Computed values

1. Pt$_{3}$O$_{8}$ in No. 148: MACE-MPA-0 (machine-learned potential) bulk elastic modulus 94 GPa
2. Ag$_{5}$Ni$_{3}$ in No. 10: MACE-MPA-0 (machine-learned potential) bulk elastic modulus 106 GPa
3. Ba$_{2}$RuCdN in No. 123, at the lattice parameters of Ba$_{2}$RuZnN: PBEsol bulk elastic modulus 71 GPa
4. Zr$_{3}$Co$_{2}$Cu$_{3}$ in No. 189: MACE-MPA-0 (machine-learned potential) bulk elastic modulus 134 GPa
5. SrMnWO$_{6}$ in No. 149: MACE-MPA-0 (machine-learned potential) bulk elastic modulus 87 GPa
6. Nb3Ru4In in R-3m: HSE03 bulk elastic modulus 239 GPa
7. EuZn in No. 62, at the lattice parameters of EuAg: PBEsol bulk elastic modulus 27 GPa
8. Ta7Si in I4/mmm: MACE-MPA-0 (machine-learned potential) bulk elastic modulus 206 GPa
9. CdPtSn in No. 216: rVV10 bulk elastic modulus 82 GPa
10. CdNi4Ga3 in R-3m: MACE-MPA-0 (machine-learned potential) bulk elastic modulus 130 GPa
11. B20 cobalt monosilicide in No. 198: PET-OMAD-S (machine-learned potential) bulk elastic modulus 226 GPa [measured: bulk modulus = 207 GPa]
12. In$_{8}$AsP$_{3}$Sb$_{4}$ in No. 5: PET-OMAD-S (machine-learned potential) bulk elastic modulus 50 GPa